DFT results

TaNb2VO10 [Pm] by optB86b-vdW -> calculated energy band gap 1.5 eV
BaSrTi2O6 [No. 225], at 20 GPa by PBEsol -> calculated direct gap Eg,dir 1.997 eV; vs experimental value: BaSrTi2O6 (alloy, Pm-3m): smallest direct gap = 3.96 eV (film, optical transmittance)
Ta2Nb2C3Si [No. 160], +0.75% uniaxial strain along [0001] by LDA -> a-axis lattice constant 3.098 Å, cell length c 35.65 Å, density 10.28 g/cc, average nearest-neighbor distance 2.246 Å, minimum first-shell distance around Si 2.793 Å, distance from Si to its farthest first-shell neighbor 3.098 Å
W7Mo [No. 12], -1.6% uniaxial strain along [010] by PBE -> a-axis lattice constant 5.535 Å, unit-cell parameter b 8.846 Å, cell length c 5.538 Å, density 17.98 g/cc, average nearest-neighbor distance 2.727 Å, minimum first-shell distance around W 2.726 Å
TiNbS4 [No. 65] by PBE -> formation enthalpy -1.2 eV per atom
rhombohedral BaTiO3 [No. 160], at 4 GPa by PW91 -> average volume per atom 13 Å3/atom; vs experimental value: BaTiO3 (R3m) at ambient pressure: volume = 12.84 Å³/atom (diffraction)
MnP-type NiSi, +2% biaxial strain in the (001) plane, other dimensions held by r2SCAN -> calculated energy band gap 0.0 eV; vs experimental value: unstrained NiSi (Pnma): band gap = 0 eV (metallic, no gap)
Ba2HgCoO4 [No. 123] by PET-OMat-S (machine-learned potential) -> elastic stiffness constant C44 10.87 GPa